Calculated properties

When Sc2InAlN4 (11-20) in R-3m, #166 (t_film = 6.3 Å) is calculated with r²SCAN, the E_vac − E_VBM is 4.26 eV. When a sheet of Nb4SiTe4 in Pbam (2 layers) is calculated with HSE (remark: doubtful: the step to a band edge, which was taken from another method's bands, may not hold here), the E_vac − E_VBM is 5.09 eV. When a free-standing 2D crystal of CuInP2Se6 in P-31c, #163 (2-layer-thick film) is calculated with PBE+D3, the E_vac − E_VBM is 5.65 eV. We ran LDA on Ga2Al3As5 (11-20) in R3m, #160 (t_film = 8.1 Å) and found that its E_vac − E_VBM is 5.26 eV. We ran HSE06@PBE on the (010) surface of Zn2SnO4 in Pbam (4.9 Å film) and found that its E_vac − E_VBM is 7.53 eV. In experiments on Zn2SnO4 (Fd-3m), the ionisation energy is 7.94 eV. When ZnSe (110) (t_film = 10.0 Å) is calculated with PBE+D4, the E_vac − E_VBM is 5.63 eV. As measured, it has an ionisation energy of 6.82 eV ((110) face, photothreshold). We ran GGA-PBE on CuPt-ordered GaAlAs2 (11-20) in R3m, #160 (t_film = 4.0 Å) and found that its E_vac − E_VBM is 5.33 eV. When zincblende SiC (110) (d_slab = 9.2 Å, hydrogen termination) is calculated with HSE06+D3(BJ), the E_vac − E_VBM is 5.75 eV. We ran PBE+D3(BJ) on GaAl3O6 (11-20) in R-3, #148 (t_film = 7.3 Å) and found that its E_vac − E_VBM is 7.30 eV. When a free-standing 2D crystal of W4TeS7 is calculated with GGA-PBEsol (remark: doubtful), the E_vac − E_VBM is 5.61 eV. When In2PSb (11-20) in R3m, #160 (t_film = 6.7 Å) is calculated with GGA-PBE, the E_vac − E_VBM is 4.87 eV. We ran GGA-PBEsol on InGa2Al2As5 (11-20) in R3m, #160 (t_film = 8.1 Å) and found that its E_vac − E_VBM is 5.14 eV. We ran GGA-PBE on the (11-20) surface of HgCdSeTe in R3m (6.8 Å film) and found that its E_vac − E_VBM is 5.28 eV. When a sheet of BiSb3Se4Te2 is calculated with GGA-PBE, the E_vac − E_VBM is 5.63 eV. We ran GGA-PBEsol on the (100) surface of ZrTiO4 in Pmn21 (3.9 Å film) and found that its E_vac − E_VBM is 7.61 eV. When a free-standing 2D crystal of PtS2 in P-3m1, #164 (layer number N = 1) is calculated with HSE, the E_vac − E_VBM is 7.04 eV. We ran LDA on In4AlP3Sb2 (11-20) in R3m, #160 (t_film = 8.6 Å) and found that its E_vac − E_VBM is 5.14 eV. When a sheet of Mo4SeS3Te4 is calculated with GGA-PBEsol (remark: doubtful), the E_vac − E_VBM is 5.82 eV. When a free-standing 2D crystal of 2H-WTe2 (2-layer-thick film) is calculated with LDA, the E_vac − E_VBM is 4.84 eV. We ran PBEsol+D3(BJ) on a sheet of 4H-SnS2 in P63mc (1 layer) and found that its E_vac − E_VBM is 6.69 eV. Experimentally, SnS2 (P-3m1) has an ionisation energy of 6.44 eV (single crystal, 300 K, slight surface contamination, possible band bending, XPS). We ran revPBE+D3(BJ) on a free-standing 2D crystal of Bi2Se2Te and found that its E_vac − E_VBM is 5.88 eV. When AlSb (110) (t_film = 4.4 Å) is calculated with PBE+D3(BJ), the E_vac − E_VBM is 4.94 eV. As measured, it has an ionisation energy of 5.22 eV ((110) face). We ran r²SCAN on YTaO4 (100) in P2_1, #4 (t_film = 10.2 Å) and found that its E_vac − E_VBM is 7.02 eV. When the (010) surface of CdSb in Pbca (8.3 Å film) is calculated with GGA-PBE, the E_vac − E_VBM is 4.46 eV. When wurtzite SnC (11-20) in P6_3mc, #186 (d_slab = 5.3 Å, hydrogen termination) is calculated with GGA-PBE, the E_vac − E_VBM is 5.01 eV. When rocksalt AlN (001) (t_film = 10.1 Å) is calculated with PBEsol+D3, the E_vac − E_VBM is 4.96 eV. Measurements on AlN (P63mc) find an ionisation energy of 9.5 eV (air-exposed epitaxial film, unchanged after sputter and anneal, synchrotron ARUPS). When In5PAs4 (11-20) in R3m, #160 (t_film = 8.7 Å) is calculated with GGA-PBE, the E_vac − E_VBM is 4.97 eV. When a free-standing 2D crystal of Ge4SSe3 in Pmc2_1, #26 (2-layer-thick film) is calculated with r²SCAN (remark: doubtful), the E_vac − E_VBM is 4.83 eV. When MgZn2O3 (110) in Cmc2_1, #36 (t_film = 9.7 Å) is calculated with HSE, the E_vac − E_VBM is 6.87 eV. When MgZn2Te3 (100) in Imm2, #44 (t_film = 4.4 Å) is calculated with GGA-PBEsol, the E_vac − E_VBM is 5.55 eV. We ran r²SCAN on a (111) film of CdF2 (about 10 Å thick, with Cl for the outermost F) and found that its E_vac − E_VBM is 8.57 eV. When the (0001) surface of K3P in P63/mmc (5.1 Å film) is calculated with GGA-PBEsol, the E_vac − E_VBM is 2.10 eV.